DFT results

Crystal & Space group & System & experimental value & Functional & Calculated E_g [eV] \\
\hline
orthorhombic VGeSn(010) surface & No. 43 & 9.0 Å film & - & r2SCAN meta-GGA & 0.00 \\
NiCu2Al4 & R3m & - & - & GGA-PBE & 0.00 \\
orthorhombic TiZrSi₄(110) surface & No. 22 & 8.5 Å film & - & GGA-PBEsol & 0.00 \\
orthorhombic PbSnCs₂I₆ & No. 31 & - & PbSnCs2I6 (alloy, Pnma): band gap 1.35 eV (film, optical absorption onset) & revPBE & 2.28 \\
InP & - & (110) film, about 8 Å thick, with Sb for the outermost P & - & GGA-PBE & 0.63 \\
rhombohedral SnCdPAs & No. 160 & - & - & DFT-LDA & 0.00 \\
rhombohedral InSe & No. 160 & sheet, 1 layer & InSe (gamma, layered, R3m): optical gap 1.9 eV (few layers, 2 layers, photoluminescence) & DFT-LDA & 1.53 \\
orthorhombic GeSiO₄(010) surface & No. 65 & 9.3 Å film & - & HSEsol & 3.47 \\
Hf₃SeS₅ & - & sheet & - & HSE06 hybrid DFT & 1.83 \\
monoclinic Pb₃Se₂Te(010) surface & No. 11 & 4.4 Å film & - & HSE06 hybrid DFT & 1.94 \\
rhombohedral Al₄C₂Si & No. 166 & - & - & r2SCAN meta-GGA & 0.00 \\
TiGeO4 & Cmmm & (010) surface, 6.5 Å film & - & GGA-PBE & 1.79 \\
rhombohedral SnGeSi₁₄ & No. 146 & - & - & GGA-PBE & 0.00 \\
hexagonal BiPbFe₆ & No. 187 & - & - & GGA-PBE & 0.00 \\
tetragonal AlBiO₃ & No. 99 & - & - & r2SCAN meta-GGA & 2.32 \\
monoclinic Ti₃HfO₈ & No. 6 & - & - & PBE0 & 5.25 \\
B2 KCl(110) surface & - & 7.9 Å film & bulk KCl (Fm-3m): band gap 8.7 eV & PBE0@PBE & 6.16 \\
monoclinic NiPdGe₂(010) surface & No. 11 & 7.0 Å film & - & vdW-DF & 0.00 \\
orthorhombic PbCl₂ & - & - & band gap 4.86 eV (orthorhombic, 5 K, from n=1 and n=2 excitons, assumed hydrogenic, exciton series) & LAK & 4.57 \\
trigonal ZrTe₂ & No. 164 & sheet, 3 layers & - & PBE+D3(BJ) & 0.00 \\
orthorhombic TiHfSrBaO₆ & No. 47 & - & - & B3LYP & 4.09 \\
In2AlAs3 & I-4m2 & (100) surface, 6.3 Å film & - & HSE06@PBE & 0.83 \\
tetragonal Ba₂F₂ICl & No. 99 & - & - & GGA-PBE & 4.47 \\
monoclinic Pt₂PdTiSi₃Ge & No. 6 & - & - & GGA-PBE & 0.00 \\